First-principles data

Calculations on KMnO2 in Pna21 with r2SCAN+U yield a volume of 15.2 Å³ per atom.

Calculations on Cs2KAgTe in Cmc21 with DFT (PBE) yield a volume of 53.8 Å³ per atom.

With DFT (r2SCAN), we obtain for RaBaOSe in P4/nmm a volume of 30.9 Å³ per atom.

Calculations on KSmPdO3 in C2/m with DFT (r2SCAN) yield a volume of 15.3 Å³ per atom. In experiments on KSmPdO3 (C2/m), the volume is 15.23 Å³/atom (294 K, diffraction).

Calculations on Mg3Fe2O4(OH)4 in P-3m1 with HSE06+D3 yield a volume of 9.1 Å³ per atom.

Calculations on MgIrIn2 in P42/mnm with DFT (r2SCAN) yield a volume of 21.8 Å³ per atom.

Calculations on VCo3B6 in Amm2 with DFT (r2SCAN) yield a volume of 7.6 Å³ per atom.

Calculations on GdBi3O6 in P21/m with r2SCAN+rVV10 yield a volume of 16.5 Å³ per atom.

With r2SCAN+rVV10, we obtain for La3NbS6 in R-3c (no spin) a volume of 22.4 Å³ per atom.

With r2SCAN+U, we obtain for Mn2TiTcO6 in R-3 a volume of 11.1 Å³ per atom.

With DFT (r2SCAN), we obtain for AgCd2GaO4 in P-3m1 a volume of 14.1 Å³ per atom.

Calculations on ZrWCo4Ga2 in P4/mmm with DFT (r2SCAN) yield a volume of 13.2 Å³ per atom.

Calculations on Rb2BaVI6 in P21/c with DFT (PBE) yield a volume of 45.0 Å³ per atom.

Calculations on AgPO3 in I-4 with DFT (PBE) yield a volume of 25.5 Å³ per atom. In experiments on AgPO3 (P21/c), the volume is 13.11 Å³/atom (diffraction).

Calculations on VWNi4 in Pmmm with DFT (r2SCAN) yield a volume of 11.6 Å³ per atom.

With DFT (r2SCAN), we obtain for Na3Rh4Ge4 in I-43m a volume of 19.2 Å³ per atom.

With DFT (r2SCAN), we obtain for Ba2SrZr2O7 in C2/m a volume of 15.7 Å³ per atom.

With r2SCAN+rVV10, we obtain for IrSbP in P21/c a volume of 18.5 Å³ per atom.

Calculations on UPtAs in P63/mmc with BEEF-vdW yield a volume of 21.1 Å³ per atom.

Calculations on ZrPd2 in I4/mmm with DFT (r2SCAN) yield a volume of 17.2 Å³ per atom.

With DFT (r2SCAN), we obtain for BaRh2B2 in I4/mmm a volume of 17.5 Å³ per atom. Experiment gives it a volume of 17.24 Å³/atom (diffraction).

With DFT (r2SCAN), we obtain for SrB2C4 in Amm2 a volume of 12.3 Å³ per atom.

Calculations on KPd2P in P4/nmm with DFT (r2SCAN) yield a volume of 23.2 Å³ per atom.

Calculations on BaPbFe2O5 in C2 with DFT (r2SCAN) yield a volume of 16.6 Å³ per atom.

With r2SCAN+U, we obtain for Ag3Cr2F12 in C2/m a volume of 20.3 Å³ per atom.

Calculations on AuNbS2 in P-6m2 with DFT (r2SCAN) yield a volume of 18.8 Å³ per atom.

With r2SCAN+rVV10, we obtain for Cs3Fe2Cl9 in R3m a volume of 28.0 Å³ per atom. Experiment gives Cs3Fe2Cl9 (P63/mmc) a volume of 28.79 Å³/atom (diffraction).

Calculations on BaB6 in Pm-3m with DFT (PBE) yield a volume of 11.1 Å³ per atom. Experimentally, it has a volume of 11.11 Å³/atom (diffraction).

Calculations on Li2VSiO5 in C2/m with r2SCAN+U yield a volume of 10.6 Å³ per atom. In the lab, Li2VSiO5 (P4/nmm) shows a volume of 9.98 Å³/atom (293 K, diffraction).

With DFT (r2SCAN), we obtain for Mn3S4 in P-1 a volume of 18.3 Å³ per atom.

Calculations on Mg3Pb in Pm-3m with DFT (r2SCAN) yield a volume of 23.2 Å³ per atom.

With DFT (r2SCAN), we obtain for TiAu4ZnGa2 in P4/mmm a volume of 16.4 Å³ per atom.